Computed values

[AFQMC] BP (boron monophosphide) (P6_3/mmc, no. 194): atomization energy per atom = 4.800 eV per atom [experimental value: BP (F-43m): cohesive energy = 5.14 eV per atom (with the zero-point energy taken out)]
[PET-OMAD-S (machine-learned potential)] strontium scandium copper telluride (SrScCuTe3) (Cmcm, no. 63): lowest optical-branch frequency at the BZ center (negative for an imaginary mode) = 40.16 cm-1